1. TiNiSi in P4/nmm: MACE-MPA-0 (machine-learned potential) single-crystal elastic constant C44 70.96 GPa
2. (100)-oriented tetragonal Na5SrCaP3 surface in I-4m2, 9.9 Å slab: HSE06@PBE (remark: doubtful: the step to a band edge, which was taken from another method's bands, may not hold here) calculated direct band gap 0.870 eV
3. rhombohedral Sc4InN5 in R-3m: PBEsol shear modulus (VRH average) 139.1 GPa, Young's modulus E in the Hill approximation 340.9 GPa, single-crystal elastic constant C11 415.5 GPa, single-crystal elastic constant C12 109.3 GPa
4. D019 Fe3Ge in P63/mmc, (0001) surface, 4.2 Å film: LDA (remark: doubtful: it includes the strain energy of another functional's geometry) surface energy per unit area 2.08 J m-2
5. Nb in Im-3m: r2SCAN volume per atom 18.3 Å³/atom; vs measured: volume = 17.98 Å³/atom (diffraction)
6. monoclinic AgAlSSe in Cc: PET-OMAD-S+D3(BJ) (machine-learned potential) volume per atom 21.5 Å³/atom
7. (010)-oriented monoclinic Sn2SiGe3 surface in Cm, H-passivated thin film, t = 8.4 Å: PBEsol excess energy per unit surface area vs. the bulk and free H2 molecules 0.360 J m-2
8. (010)-oriented monoclinic In3Al2As4Sb surface in Cm, 4.3 Å slab: PET-OMat-S (machine-learned potential) surface energy per unit area 0.41 J m-2